Simulation summary

crystal	space group	system	theory	remark	result	measured
InAlSe2	P-1	-	r2SCAN	-	calculated band gap 1.0 eV	-
MgAl₂Se₄	No. 166	-	HSE06+D3	-	lattice constant a 3.868 Å; lattice constant c 39.08 Å; density 3.878 g/cm³; mean distance to the nearest neighbour 2.387 Å; mean spacing of the layers 13.03 Å	-
TiPtSe₄	No. 12	ultrathin sheet, 2L	optB88-vdW	-	cleavage energy 0.4 J/m²	-
Cd₂HgSeTe₂	No. 156	neutral antisite mercury on the cadmium sublattice (next to 4 Te), 36 atoms per supercell, pure elements as reference	MACE-MPA-0 (machine-learned potential)	-	formation energy 0.6 eV	-
NaTmS₂	No. 166	-	PBEsol	-	volume 22 Å³ per atom	volume = 21.88 Å³/atom (293 K, diffraction)
CaAg4Al8Si	P4mm	neutral Si-on-Ag antisite (site 2 of 4), 28-atom cell, from the pure elements	r2SCAN	-	formation energy 0.2 eV	-
YAlSi	No. 157	neutral silicon vacancy (next to 3 Al and 6 Y), supercell size: 27 atoms	r²SCAN-L	-	density of states within about 0.4 eV of the Fermi level 0.516 states/eV per atom	-
TiSi2C3	Imm2	(100) surface, 9.4 Å film	optB86b-vdW	doubtful: it includes the strain energy of another functional's geometry	surface energy 2.4 J/m²	-